With SevenNet-l3i5 (machine-learned potential), we obtain for the (110) surface of CaNiGa2 [Cmcm] (11.2 Å film) a surface energy γ of 0.84 J m⁻².
With PET-OMat-S (machine-learned potential), we obtain for ZrFe6Ge6 [No. 191] (remark: not the ground state) a mean atomic volume of 13.8 Å3/atom. In the lab, it shows a volume of 13.59 Å³/atom (diffraction).
Calculations on the point defect Nb_{Ta} (site 3 of 3) in ZrTa5Al2C4 [No. 164] (1 in 20) with HISS yield a N(E) within ~0.4 eV of E_F of 0.194 states/eV per atom.
Calculations on Hf substituting for Y in a sheet of Y2CI2 (1 in 14) with r2SCAN (remark: doubtful) yield a total spin magnetic moment of the cell of 0.331 Bohr magnetons and a largest on-site spin moment of 0.012 Bohr magnetons.